According to PBEsol, tetragonal Ba2ZrSnO6 [P4/mmm] (constrained to the Ba2TiSnO6 lattice) has a calculated smallest direct gap of 3.769 eV. In experiments on unstrained BaZr0.5Sn0.5O3 (alloy, Pm-3m), the band gap is 4.2 eV (UV-vis diffuse reflectance at room temperature).
According to PBE, hexagonal TiSi3O8 [P-6m2] (ordered, space group P-6m2, 50% unlike pairs) has a calculated band-gap energy of 4.2 eV.
According to GFN1-xTB (tight binding), monoclinic Bi3SbSeTe5 [Pm] (uniaxial strain ε = -0.8% along [100]) has a total energy per atom referenced to zero strain of 0.230 meV atom⁻¹ and a uniaxial normal stress (compression negative) of -0.317 GPa.
At the BLYP level, orthorhombic ScGe [Cmcm] (+0.5% (100) biaxial strain) shows a near-Fermi-level density of states (DOS, window half-width ≈ 0.2 eV) of 0.531 states/eV per atom and a ⟨v_F⟩ of 4.106 10⁵ m/s.